According to spline MEAM (force field), the Mo (311) surface in Im-3m, cubic (3.8 Å film) has a surface energy of 3.08 J/m2. Experiment gives Mo (Im-3m) a mean surface energy of 1.96 J/m² (at melting point).

At the vdW-DF level, fluorite CdF₂ shows a volume per atom of 14.5 Å3/atom. In experiments on it, the volume is 13.03 Å³/atom (diffraction).

According to WC, the (110) surface of LiH in Fm-3m (5.7 Å film) (remark: doubtful: it includes the strain energy of another functional's geometry) has a surface energy of 0.78 J/m2.

At the DFT-PBE level, the (10-10) surface of Ba2TiNbS6 in P-3m1 (11.5 Å film) shows a work function φ of 3.42 eV.

According to MS2, the rock salt ClRb (001) surface (16.4 Å film) has an ionisation energy of 6.24 eV.

According to DFT-PBE, Ge substituting for In in In in I4/mmm (1 in 27) has a D(E) averaged from about 0.4 eV below to about 0.4 eV above EF of 0.389 states/eV per atom.

At the DFT (r2SCAN) level, the orthorhombic CKNS (010) surface (6.6 Å film) shows an ionisation energy of 6.39 eV.

According to DFT-PBE, the (001) surface of RuCo in P2/m (12.7 Å film) (remark: doubtful) has a magnetic moment of 0.48 μB per atom.

According to DFT-PBE, the ordered Hf₀.₅Ti₀.₅O₂ (010) surface in P2₁/m, monoclinic (3.8 Å film) (remark: doubtful: it includes the strain energy of another functional's geometry) has a surface energy of 0.45 J/m2.

According to DFT-PBEsol, a neutral Al-on-Zn antisite in gahnite (Al₂O₄Zn) (28-atom cell, from the pure elements) (remark: doubtful: it includes the strain energy of another functional's geometry) has a formation energy E_f of 0.16 eV.

At the DFT-PBE level, the (110) surface of Ti2PdZn in P4mm (4.5 Å film) shows a work function φ of 4.20 eV.

At the BLYP level, the BLi₂Pt₃ (001) surface in P4₃32, cubic (5.1 Å film) (remark: doubtful: it includes the strain energy of another functional's geometry) shows a surface energy of 1.14 J/m2.

According to DFT-PBE, cubic BaSnO3 in Pm-3m has a lattice parameter along the a axis of 4.172 Å, a ρ of 6.954 g/cm3, a mean nearest-neighbour distance of 2.259 Å and a mean nearest-neighbour (NN) distance of barium for a coordination number of 12 of 2.950 Å. Experiment gives it a = 4.119 Å (cubic perovskite) and a density of 7.238 g/cm³.

At the DFT-PBEsol level, a Mn substitutional on Ti in NbO₆Sr₂Ti in P4/mmm, tetragonal (1 in 4) (remark: doubtful: the cell isn't fully relaxed) shows a D(E) averaged from about 0.4 eV below to about 0.4 eV above EF of 0.244 states/eV per atom, a spin polarization around the Fermi energy of 11.95 %, a net spin magnetic moment per cell of 2.999 μB and a maximum local spin moment of 3.094 μB.

According to SevenNet-0+D3(BJ) (machine-learned potential), BaCa₂O₁₂SrTi₄ in I4/mmm, tetragonal (remark: doubtful: the cell and its end members may not have kept one structure) has an E_mix (ref. BaCaTi₂O₆ and SrCaTi₂O₆, both P4/mmm) of 2.389 meV/atom.

At the DFT-PBEsol level, Hf2TaNbWC5 in Cm shows a volume per atom of 11.2 Å3/atom.

According to DFT-PBE, a neutral vacancy on the Te sublattice (site 1 of 5) in SeTe₅Zn₆ in P3m1, trigonal (36-atom cell, from the pure elements) (remark: doubtful: it includes the strain energy of another functional's geometry) has a formation energy E_f of 2.06 eV.

According to DFT (r2SCAN), a neutral vacancy on the Sn sublattice in α-OSn in P4/nmm, tetragonal (under +0.5% of biaxial strain in the (001) plane, 32-atom cell) has a D(E) averaged from about 0.4 eV below to about 0.4 eV above EF of 0.114 states/eV per atom.

At the DFT-PBE level, the MoTi (100) surface in Cmmm, orthorhombic (9.5 Å film) shows a mean nearest-neighbour distance of 2.622 Å, a slab thickness d between the centres of the outermost atoms of 7.825 Å and a minimum distance between any two atoms of 2.573 Å.

According to PET-OMat-S (machine-learned potential), a neutral Si self-interstitial in α-N₄Si₃ (28-atom cell, Si-rich) has a formation energy E_f of 5.75 eV.

At the PBE+D3 level, the rutile GeO₂ (100) surface in P4₂/mnm, tetragonal (6.6 Å film) shows an ionisation energy of 8.46 eV.

At the RPBE level, the CdCoF₄ (010) surface in Cmmm, orthorhombic (6.9 Å film) shows a surface energy of 0.38 J/m2.

According to SevenNet-l3i5 (machine-learned potential), the (10-10) surface of CrFeTe2 in P-3m1 (3.5 Å film) has a surface energy of 0.50 J/m2.

At the MACE-MPA-0 (machine-learned potential) level, the HfOS (001) surface in P2₁3, cubic (5.6 Å film) shows a surface energy of 1.23 J/m2.

According to DFT (r2SCAN), the InSb-I (110) surface (4.6 Å film) has a surface energy of 0.37 J/m2.

At the PBEsol+D3 level, a freestanding sheet of ordered In₀.₅Ga₀.₅Se in P3m1, trigonal (2 layers) (remark: doubtful) shows an electron affinity (EA) of 4.44 eV.

According to DFT (r2SCAN), Al₇BaGaSr in Cm, monoclinic (remark: doubtful: it includes the strain energy of another functional's geometry) has an E_form of -0.31 eV/atom.

At the HSE06@PBE level, the (100) surface of BaCa2As2 in Cmc21 (6.9 Å film) shows an ionisation energy of 3.74 eV.

According to DFT (LDA), the CSn (001) surface in Fm-3m, cubic (4.7 Å film) (remark: doubtful: it includes the strain energy of another functional's geometry) has a surface energy of 1.04 J/m2.

According to DFT (LDA), the Cu₂P₂Zr (0001) surface in P-3m1, trigonal (6.1 Å film) has a work function φ of 4.64 eV.

According to HSE03, the InO₃Sc (11-20) surface in R3c, rhombohedral (8.1 Å film) has a theoretical energy band gap of 3.23 eV.

At the DFT-PBE level, Ta substituting for Nb (site 1 of 3) in Hf2Nb3WN6 in P3m1 (16.7% Ta) shows a lattice parameter along the a axis of 3.010 Å, a cell length c of 16.78 Å, a doped-site bond distance d_avg, averaged over the 6 nearest neighbours of 2.199 Å and a per-atom volume change ΔV/V0 of -0.019 %.